Formula	Symmetry	Case	Functional	Remark	Result	measured
Mg4GeSiO8	F-43m	-	DFT-r2SCAN	-	direction-averaged hole mass mh (harmonic mean) 2.157 m₀; GH 117.5 GPa; Young's modulus E in the Hill approximation 290.4 GPa; elastic stiffness coefficient c11 317.2 GPa; elastic stiffness coefficient c12 116.5 GPa	-
NbWS4 (niobium tungsten sulfide)	-	isolated sheet, +3% biaxial strain in its plane	GFN1-xTB (tight binding)	without LO-TO splitting	highest Γ-point phonon frequency 380 1/cm	-
Fe2Ni2O (iron nickel oxide)	Cmmm	-0.75% uniaxial strain along [001]	DFT-PBEsol	-	density of states within about 0.2 eV of the Fermi energy 0.685 states/eV per atom; spin polarisation near the Fermi level -49.71 %; largest on-site spin moment 2.886 Bohr magnetons; ΔE vs. the undeformed cell 0.443 meV atom⁻¹; σ (uniaxial, tension positive) -1.639 GPa	-
Ti-Ta-W compound TiTaW2	Pmmm	-	EAM (force field)	without LO-TO splitting	highest Γ-point phonon frequency 282 1/cm	-
α-silicon nitride	P31c	+1.8% shear strain between [0001] and [1-100]	GFN1-xTB (tight binding)	-	electron band mass 0.89 m₀	Si3N4 (amorphous): electron mass 0.5 m_e (film, approximate value)
SrAl2TiO6 (strontium aluminum titanium oxide)	I-42m	-	SCAN	-	direction-averaged hole mass mh (harmonic mean) 1.044 m₀	-
Pt2TiS2Se4	-	isolated sheet, +2% uniaxial strain along a shortest lattice vector, other dimensions held	SCAN	-	direction-averaged hole mass mh (harmonic mean) 0.409 m₀	-
h-boron nitride	P6_3/mmc	at 4.5 GPa	rev-vdW-DF2	-	relative volume variation -8.432 %	-
Ga4TeSe2S	P3m1	P3m1 order with 12% unlike pairs	MACE-MPA-0+D3(BJ) (machine-learned potential)	-	elastic stiffness coefficient c44 11.30 GPa; max. Γ phonon freq. (computed cell) 297.5 1/cm; energy relative to the P3m1 ordering with 25% unlike pairs 0.777 meV atom⁻¹	-
BaMgSe2 (barium magnesium selenide)	R-3m	at 6 GPa	DFT-PBE	-	a-axis lattice constant 4.150 angstrom; lattice parameter c 20.55 angstrom; density 5.194 g/cm³; mean nearest-neighbor separation 2.861 angstrom; shortest Ba–neighbor distance in the first coordination shell 3.152 angstrom; longest Ba bond length in the first coordination shell 3.152 angstrom	-
Li8SnO6	P63cm	-	DFT-r2SCAN	-	computed lowest direct bandgap 3.019 eV	-
NaY2FeO6	R-3	-1.5% uniaxial strain along [0001]	PET-OMat-S (machine-learned potential)	-	ΔE vs. the undeformed cell 1.122 meV atom⁻¹; σ (uniaxial, tension positive) -1.977 GPa	-
GaAlSb2 (gallium aluminum antimonide)	Pmn2_1	-	DFT-PBE	-	mean atomic volume 30.1 Å³ per atom	-
CdGe2I6	P-3m1	-	DFT (LDA)	-	computed lowest direct bandgap 1.921 eV	-
Zn8S7Se	Pm	+1.5% uniaxial strain along [010]	DFT-PBE	-	mean atomic volume 20.7 Å³ per atom	-
1T-platinum ditelluride	-	-	PBE+D3(BJ)	-	mean atomic volume 24.1 Å³ per atom	volume 24.43 Å³/atom (diffraction)